Computed values

| compound | symmetry | system | theory | remark | calculated energy gap [eV] | expt. |
|---|---|---|---|---|---|---|
| MoOBr2 | C2/m, monoclinic | +3.6% biaxial strain in (100), no Poisson relaxation | SG4 | - | 0.00 | - |
| Ti2InN | R-3m, rhombohedral | - | HSE06 | - | 0.00 | Ti2InN (Cr2AlC type, P63/mmc): band gap = 0 eV (a metal, no gap) |
| BaSiO3 | Pm-3m | on the lattice of SrSiO3 | r2SCAN | - | 3.59 | - |
| VCrMnGe | F-43m | -2.4% uniaxial strain along [110] | r2SCAN | doubtful | 0.00 | - |
| LiLaPt2Al2 | P-3m1, trigonal | - | HSE06 | - | 0.00 | - |
| InNaS | R-3m | - | HSE06 | - | 0.00 | - |
| Hf4IrRh3As4 | P-43m | - | HSE06 | - | 0.86 | - |
| Hf2VGe2 | P4/mbm | - | PBEsol | - | 0.00 | - |
| CI3F3Si | C2/m, monoclinic | - | TASK | - | 4.44 | - |
| Ga6Al2Se5S3 | P3m1 | - | rev-vdW-DF2 | - | 1.05 | - |
| Mg2STe | P1, triclinic | - | HSE06 | - | 2.69 | - |
| Mn4Pt5 | I4/mmm | - | HSE06 | not the ground state | 0.00 | - |
| C4H10N2O4 | P212121, orthorhombic | pressure: 8 GPa | HSE06+D3(BJ) | - | 6.59 | C4H10N2O4 (P212121) at ambient pressure: optical gap = 5.1 eV (single crystal, UV-vis absorbance and diffuse reflectance edge) |
| CaPt6B2 | P6/mmm, hexagonal | pressure: 3 GPa | r²SCAN+SOC | - | 0.00 | - |
| AuPd2In2 | I4mm, tetragonal | same cell size and shape as AuCu2In2 | optB88-vdW | - | 0.00 | - |
| Y5N3O3 | Pmm2, orthorhombic | - | HSE06 | - | 3.28 | - |
| SnI2 | Pnma, orthorhombic | - | HLE17 | - | 2.70 | SnI2 (C2/m): band gap = 2.4 eV |
| Cu4Zn2SiGeSe4Te4 | Amm2, orthorhombic | - | r2SCAN | - | 0.00 | - |
| C4H8N12O6 | P21/c, monoclinic | - | HSE06+D3(BJ) | - | 3.15 | - |
| A15 Nb3Au | - | under biaxial strain of -3.6% in the (001) plane | BEEF-vdW | - | 0.00 | unstrained Nb3Au (Pm-3n): band gap = 0 eV (a metal, no gap) |
| Sr3Mg2P4 | C2/m, monoclinic | under biaxial strain of +2% in the (100) plane | HSE06 | - | 0.54 | - |
| Mg2IrRhZn4 | Amm2, orthorhombic | - | PBEsol | - | 0.00 | - |
| MgCdS2 | P-3m1, trigonal | - | HSE06 | - | 2.48 | - |
| Pb3CdSeTe3 | Cm | at 4 GPa | r2SCAN | - | 0.51 | - |